NbV4Co (F-43m); HSE06 (remark: doubtful); volume per atom 14.1 A^3/atom
HfCr<sub>2</sub>N (Cmmm); PBEsol; volume per atom 12.0 A^3/atom
chalcopyrite CdSnP<sub>2</sub> (I-42d); SevenNet-l3i5 (machine-learned potential); volume per atom 26.3 A^3/atom
FeSi-type RuGe, -0.75% strain applied along the [001] axis; LDA; volume per atom 13.9 A^3/atom
Co<sub>6</sub>Al<sub>5</sub>Si (Cmmm); PBEsol; volume per atom 11.1 A^3/atom
CuGaSiSe<sub>4</sub> (Aem2); r2SCAN; volume per atom 23.4 A^3/atom
Mn<sub>2</sub>AgAl<sub>3</sub> (P4/mmm), -4.5% strain applied along the [001] axis; PET-OMat-S (machine-learned potential); volume per atom 14.1 A^3/atom
CoPtAl<sub>6</sub> (P-6m2); MACE-MPA-0 (machine-learned potential); volume per atom 14.9 A^3/atom
Sr2CaRhS6 (P21/c); r2SCAN+rVV10; volume per atom 22.2 A^3/atom
BaGa2B2Se7 (R32); WC; volume per atom 32.3 A^3/atom
Mg<sub>2</sub>Au<sub>2</sub>Ga (Immm), biaxial ε<sub>∥</sub> = +2%, (010) plane; PET-MAD-S 1.6 (machine-learned potential); volume per atom 19.2 A^3/atom
CsErO<sub>2</sub> (R-3m); PBEsol; volume per atom 17.7 A^3/atom
CoNiP (P4/nmm), biaxial ε<sub>∥</sub> = -1.5%, (100) plane; r2SCAN; volume per atom 10.5 A^3/atom
monoclinic LaNbO<sub>4</sub>; PET-MAD-S 1.6+D3(BJ) (machine-learned potential); volume per atom 13.7 A^3/atom; vs experiment: volume = 13.85 Å³/atom (diffraction)
Sn<sub>2</sub>Ta<sub>2</sub>O<sub>7</sub> (C2/m), biaxial ε<sub>∥</sub> = +2%, (001) plane; PET-OMat-S (machine-learned potential); volume per atom 14.6 A^3/atom; vs experiment: unstrained Sn2Ta2O7 (Fd-3m): volume = 13.04 Å³/atom (diffraction)
SnGe<sub>3</sub> (P3m1); r2SCAN; volume per atom 25.8 A^3/atom
La<sub>4</sub>In<sub>5</sub>S<sub>13</sub> (Pbam); SevenNet-0 (machine-learned potential); volume per atom 24.2 A^3/atom; vs experiment: volume = 23.38 Å³/atom (diffraction)
NaAgO<sub>2</sub> (Pmmm); HSE06; volume per atom 13.3 A^3/atom
Sc<sub>4</sub>BiSe<sub>3</sub> (P2/c); SevenNet-0 (machine-learned potential); volume per atom 22.5 A^3/atom
AgIn3N2Se2 (P-4m2); PBEsol; volume per atom 20.6 A^3/atom
CdBe<sub>2</sub>HgSe<sub>4</sub> (I-42m); PBEsol; volume per atom 22.2 A^3/atom
ZrSnS<sub>2</sub>Se<sub>2</sub> (P3m1), biaxial ε<sub>∥</sub> = +1.2%, (0001) plane; PET-MAD-S 1.6+D3(BJ) (machine-learned potential); volume per atom 24.7 A^3/atom
ZrGeO<sub>4</sub> (I4<sub>1</sub>/amd); HSE06; volume per atom 11.7 A^3/atom; vs experiment: ZrGeO4 (I41/a): volume = 10.41 Å³/atom (diffraction)
NiPtO<sub>3</sub> (R-3); r2SCAN; volume per atom 10.5 A^3/atom